{"formula": "Hf4Au2AlIn", "sg": "P4/mmm, tetragonal", "case": "1/1 superlattice", "xc": "r²SCAN", "density [g/cm³]": 13.44, "mean distance to the nearest neighbour [Å]": 2.973, "lattice constant a [Å]": 4.296, "lattice constant c [Å]": 8.366, "mean distance from Al to its 12 nearest neighbours [Å]": 2.980, "mean distance from In to its 12 nearest neighbours [Å]": 3.043}
{"formula": "ScNbCN", "sg": "P-6m2", "case": "2 + 2 superlattice", "xc": "r²SCAN", "density [g/cm³]": 5.999, "mean distance to the nearest neighbour [Å]": 2.238, "lattice constant a [Å]": 3.130, "lattice constant c [Å]": 10.70, "mean distance from N to its 6 nearest neighbours [Å]": 2.245, "mean distance from C to its 6 nearest neighbours [Å]": 2.251}
{"formula": "α-AgGaO2", "sg": "R-3m", "observed": "a = 2.989, c = 18.523 Å (3-layer polytype, powder XRD)", "xc": "HSE06", "density [g/cm³]": 7.202, "mean distance to the nearest neighbour [Å]": 2.025, "lattice constant a [Å]": 3.002, "lattice constant c [Å]": 18.57, "mean distance from Ga to its 6 nearest neighbours [Å]": 2.001}
{"formula": "Zr8NiPtAlGa", "sg": "P4, tetragonal", "case": "2/2 superlattice", "xc": "r²SCAN", "density [g/cm³]": 7.457, "mean distance to the nearest neighbour [Å]": 2.753, "lattice constant a [Å]": 6.707, "lattice constant c [Å]": 10.70, "mean distance from Ga to its 10 nearest neighbours [Å]": 2.849, "mean distance from Al to its 10 nearest neighbours [Å]": 2.865}
{"formula": "VPdAu", "sg": "Pmmm, orthorhombic", "case": "1/1 superlattice", "xc": "PBEsol", "density [g/cm³]": 13.40, "mean distance to the nearest neighbour [Å]": 2.702, "lattice constant a [Å]": 2.784, "lattice constant b [Å]": 3.814, "lattice constant c [Å]": 8.268, "mean distance from Pd to its 12 nearest neighbours [Å]": 2.743}
{"formula": "LiIr2Sn2", "sg": "Pmmn, orthorhombic", "xc": "r²SCAN", "density [g/cm³]": 11.53, "mean distance to the nearest neighbour [Å]": 2.644, "lattice constant a [Å]": 4.341, "lattice constant b [Å]": 4.380, "lattice constant c [Å]": 9.524, "mean distance from Li to its 12 nearest neighbours [Å]": 2.903}
{"formula": "Ti2Cu3Ag3", "sg": "P21/m", "case": "2 + 2 superlattice", "xc": "r²SCAN", "density [g/cm³]": 8.507, "mean distance to the nearest neighbour [Å]": 2.644, "lattice constant a [Å]": 4.677, "lattice constant b [Å]": 5.679, "lattice constant c [Å]": 8.964, "β of the conventional cell [°]": 90.01}
{"formula": "Cs2Al2BiAsH2", "sg": "P3m1", "case": "1 + 1 superlattice", "xc": "HSE06", "density [g/cm³]": 4.564, "mean distance to the nearest neighbour [Å]": 2.194, "lattice constant a [Å]": 4.354, "lattice constant c [Å]": 13.42, "mean distance from Bi to its 3 nearest neighbours [Å]": 2.705, "mean distance from As to its 3 nearest neighbours [Å]": 2.600}
{"formula": "Sr2BiBr", "sg": "R-3m, rhombohedral", "xc": "HSE06", "density [g/cm³]": 5.028, "mean distance to the nearest neighbour [Å]": 3.331, "lattice constant a [Å]": 4.866, "lattice constant c [Å]": 22.43, "mean distance from Bi to its 6 nearest neighbours [Å]": 3.285}
{"formula": "Fe3Co3Pt2", "sg": "Pmm2", "case": "1 + 1 superlattice", "xc": "PBEsol", "density [g/cm³]": 12.74, "mean distance to the nearest neighbour [Å]": 2.518, "lattice constant a [Å]": 4.155, "lattice constant b [Å]": 5.139, "lattice constant c [Å]": 4.483, "mean distance from Co to its 12 nearest neighbours [Å]": 2.564}
{"formula": "Ga2SbAs", "sg": "P3m1, trigonal", "case": "3/3 superlattice", "xc": "r²SCAN", "density [g/cm³]": 5.410, "mean distance to the nearest neighbour [Å]": 2.527, "lattice constant a [Å]": 4.164, "lattice constant c [Å]": 20.61, "mean distance from As to its 4 nearest neighbours [Å]": 2.511, "mean distance from Sb to its 4 nearest neighbours [Å]": 2.609}
{"formula": "Sc2Os3Co", "sg": "R-3m", "xc": "r²SCAN", "density [g/cm³]": 12.58, "mean distance to the nearest neighbour [Å]": 2.696, "lattice constant a [Å]": 5.148, "lattice constant c [Å]": 12.42, "mean distance from Os to its 6 nearest neighbours [Å]": 2.565}
{"formula": "K2TaNbO6", "sg": "R3m, rhombohedral", "case": "1/1 superlattice", "xc": "HSE06", "density [g/cm³]": 5.807, "mean distance to the nearest neighbour [Å]": 2.076, "lattice constant a [Å]": 5.653, "lattice constant c [Å]": 13.89, "mean distance from Nb to its 6 nearest neighbours [Å]": 2.003, "mean distance from Ta to its 6 nearest neighbours [Å]": 2.006}
{"formula": "VFe2Ni2", "sg": "C2/m, monoclinic", "xc": "PBEsol", "remark": "not the ground state; doubtful", "density [g/cm³]": 8.502, "mean distance to the nearest neighbour [Å]": 2.463, "lattice constant a [Å]": 7.811, "lattice constant b [Å]": 3.504, "lattice constant c [Å]": 5.548, "β of the conventional cell [°]": 133.9}
{"formula": "tantalum(IV) selenide", "sg": "R-3m, rhombohedral", "observed": "TaSe2 (2H, P63/mmc): density 8.669 g/cm³", "xc": "r2SCAN+D3(BJ)", "density [g/cm³]": 8.430, "mean distance to the nearest neighbour [Å]": 2.591, "lattice constant a [Å]": 3.484, "lattice constant c [Å]": 38.10, "mean distance from Se to its 3 nearest neighbours [Å]": 2.592}
{"formula": "ZrRu2Ge2", "sg": "I4/mmm, tetragonal", "xc": "r²SCAN", "density [g/cm³]": 8.775, "mean distance to the nearest neighbour [Å]": 2.552, "lattice constant a [Å]": 4.161, "lattice constant c [Å]": 9.589, "mean distance from Ge to its 5 nearest neighbours [Å]": 2.400}
{"formula": "Cu2SnBi", "sg": "P-6m2", "xc": "r²SCAN", "density [g/cm³]": 9.400, "mean distance to the nearest neighbour [Å]": 2.628, "lattice constant a [Å]": 4.256, "lattice constant c [Å]": 5.121, "mean distance from Bi to its 6 nearest neighbours [Å]": 2.789}
{"formula": "Ca2Pd2Ga", "sg": "Fdd2", "xc": "r²SCAN", "density [g/cm³]": 5.566, "mean distance to the nearest neighbour [Å]": 2.717, "lattice constant a [Å]": 9.964, "lattice constant b [Å]": 15.39, "lattice constant c [Å]": 5.646, "mean distance from Ca to its 15 nearest neighbours [Å]": 3.366}
{"formula": "Ti4SnSb", "sg": "P-6m2, hexagonal", "case": "1/1 superlattice", "xc": "r²SCAN", "density [g/cm³]": 6.584, "mean distance to the nearest neighbour [Å]": 2.754, "lattice constant a [Å]": 4.747, "lattice constant c [Å]": 5.583, "mean distance from Sn to its 11 nearest neighbours [Å]": 2.931, "mean distance from Sb to its 11 nearest neighbours [Å]": 2.934}
{"formula": "Rh3Ni", "sg": "Pm-3m, cubic", "xc": "PBEsol", "density [g/cm³]": 11.84, "mean distance to the nearest neighbour [Å]": 2.631, "lattice constant a [Å]": 3.721, "mean distance from Ni to its 12 nearest neighbours [Å]": 2.631}
{"formula": "CoFe3PdNi", "sg": "Pm, monoclinic", "xc": "PBEsol", "density [g/cm³]": 9.299, "mean distance to the nearest neighbour [Å]": 2.471, "lattice constant a [Å]": 4.398, "lattice constant b [Å]": 2.565, "lattice constant c [Å]": 6.200, "β of the conventional cell [°]": 91.20}
{"formula": "SnPbO2", "sg": "Pmn21, orthorhombic", "case": "2/2 superlattice", "xc": "r2SCAN+rVV10", "density [g/cm³]": 7.912, "mean distance to the nearest neighbour [Å]": 2.166, "lattice constant a [Å]": 3.424, "lattice constant b [Å]": 11.93, "lattice constant c [Å]": 3.677, "mean distance from Sn to its 3 nearest neighbours [Å]": 2.160}
{"formula": "CuAgO3", "sg": "P2, monoclinic", "case": "2/2 superlattice", "xc": "r²SCAN", "density [g/cm³]": 6.506, "mean distance to the nearest neighbour [Å]": 1.877, "lattice constant a [Å]": 7.962, "lattice constant b [Å]": 3.586, "lattice constant c [Å]": 8.014, "β of the conventional cell [°]": 101.7}
{"formula": "Pd3CuAgSb", "sg": "Pmmm, orthorhombic", "case": "1/1 superlattice", "xc": "r²SCAN", "density [g/cm³]": 10.75, "mean distance to the nearest neighbour [Å]": 2.730, "lattice constant a [Å]": 3.807, "lattice constant b [Å]": 4.117, "lattice constant c [Å]": 12.07, "mean distance from Ag to its 12 nearest neighbours [Å]": 2.826}
{"formula": "CuRuAl2", "sg": "P4/mmm", "case": "1 + 1 superlattice", "xc": "r²SCAN", "density [g/cm³]": 6.916, "mean distance to the nearest neighbour [Å]": 2.564, "lattice constant a [Å]": 3.042, "lattice constant c [Å]": 5.669, "mean distance from Ru to its 8 nearest neighbours [Å]": 2.552, "mean distance from Cu to its 8 nearest neighbours [Å]": 2.601}
{"formula": "NiAl2", "sg": "Fm-3m, cubic", "xc": "r²SCAN", "density [g/cm³]": 4.186, "mean distance to the nearest neighbour [Å]": 2.439, "lattice constant a [Å]": 5.633, "mean distance from Ni to its 8 nearest neighbours [Å]": 2.439}
{"formula": "SrCo2Ga", "sg": "Pmmn, orthorhombic", "xc": "r²SCAN", "density [g/cm³]": 5.640, "mean distance to the nearest neighbour [Å]": 2.515, "lattice constant a [Å]": 4.163, "lattice constant b [Å]": 6.708, "lattice constant c [Å]": 5.802, "mean distance from Co to its 6 nearest neighbours [Å]": 2.415}
{"formula": "stannous oxide", "sg": "Pbcm, orthorhombic", "observed": "SnO (cubic or tetragonal): density 6.446 g/cm³", "xc": "r2SCAN+rVV10", "density [g/cm³]": 6.321, "mean distance to the nearest neighbour [Å]": 2.133, "lattice constant a [Å]": 5.844, "lattice constant b [Å]": 5.482, "lattice constant c [Å]": 4.419, "mean distance from Sn to its 4 nearest neighbours [Å]": 2.250}
{"formula": "Co4Si", "sg": "I4/m, tetragonal", "xc": "PBEsol", "density [g/cm³]": 8.544, "mean distance to the nearest neighbour [Å]": 2.406, "lattice constant a [Å]": 5.429, "lattice constant c [Å]": 3.479, "mean distance from Co to its 12 nearest neighbours [Å]": 2.438}
{"formula": "Ru3AsP", "sg": "P3m1", "case": "3 + 3 superlattice", "xc": "r²SCAN", "density [g/cm³]": 9.356, "mean distance to the nearest neighbour [Å]": 2.368, "lattice constant a [Å]": 3.874, "lattice constant c [Å]": 16.76, "mean distance from P to its 7 nearest neighbours [Å]": 2.420, "mean distance from As to its 7 nearest neighbours [Å]": 2.468}
{"formula": "PbTiS3", "sg": "Pm-3m", "observed": "PbTiS3 (tetragonal): density 5.6 g/cm³ (experimental density)", "xc": "r²SCAN", "density [g/cm³]": 5.410, "mean distance to the nearest neighbour [Å]": 2.577, "lattice constant a [Å]": 4.759, "mean distance from Pb to its 12 nearest neighbours [Å]": 3.365}
{"formula": "CdTi2Si", "sg": "R-3m, rhombohedral", "xc": "r²SCAN", "density [g/cm³]": 5.261, "mean distance to the nearest neighbour [Å]": 2.586, "lattice constant a [Å]": 3.441, "lattice constant c [Å]": 21.82, "mean distance from Si to its 6 nearest neighbours [Å]": 2.466}